How well do first-principles methods describe rinneite K3NaFeCl6?

Density: calculated: r²SCAN+U+rVV10 2.43 g/cm³ | experiment: 2.3 g/cm³ (rinneite); 2.35 g/cm³ (rinneite, specific gravity); 2.347 g/cm³ (rinneite); 2.34 g/cm³ (rinneite)
Volume: calculated: r²SCAN+U+rVV10 25.36 Å³/atom | experiment: 26.34 Å³/atom (293 K, diffraction); 25.49 Å³/atom (10 K, diffraction); 26.28 Å³/atom (diffraction); 25.66 Å³/atom (84 K, diffraction)
Lattice constant a: calculated: r²SCAN 12.02 Å | experiment: 12.024 Å (rinneite)
Lattice constant c: calculated: r²SCAN 13.71 Å | experiment: 13.761 Å (84 K, diffraction); 13.84 Å (rinneite)